| Compound | Space group | System | Theory | Remark | Atomic volume [Å3/atom] | observed |
|---|---|---|---|---|---|---|
| Li2Al2Te3Se | No. 5 | - | DFT (PBEsol) | - | 27.7 | - |
| YScAlN3 | No. 156 | under uniaxial strain of -1.6% in the [1-100] direction | N12 | - | 11.0 | - |
| CrFe2ScN | No. 123 | - | HSE06 hybrid DFT | doubtful | 13.5 | - |
| LaScAs | No. 129 | - | DFT (PBEsol) | - | 23.9 | - |
| MgSb2 | Pna21 | - | MACE-MPA-0 (machine-learned potential) | - | 36.1 | - |
| fluorite-type SrCl2 | Fm-3m | -1.6% uniaxial strain along [110] | MACE-MPA-0+D3(BJ) (machine-learned potential) | - | 27.9 | unstrained SrCl2 (Fm-3m): volume = 28.30 Å³/atom (diffraction) |
| CsCl-type PdCu | - | - | vdW-DF3-opt2 | - | 13.3 | volume = 13.34 Å³/atom (diffraction) |
| CaO3 | Aea2 | +0.5% biaxial strain in the (001) plane | r2SCAN meta-GGA | - | 12.1 | - |
| Rh2CuAl3 | No. 65 | - | HSE06 hybrid DFT | - | 13.2 | - |
| Mg2SeTe | No. 122 | -1.2% equibiaxial strain in (001) | vdW-DF-cx | - | 30.1 | - |
| Ca2LaBiO6 | C2/m | - | DFT (PBEsol) | - | 15.0 | - |
| TiW2Co | Imm2 | - | MACE-MPA-0 (machine-learned potential) | - | 14.6 | - |
| BaCu2BP | No. 107 | - | HISS | - | 17.7 | - |
| BaSrZn2O4 | No. 31 | - | DFT-LDA | - | 13.9 | - |
| MgCu2In2S5 | No. 8 | - | HSE03 | - | 21.8 | - |
| CoAg7 | Fmmm | - | r2SCAN+rVV10 | - | 16.4 | - |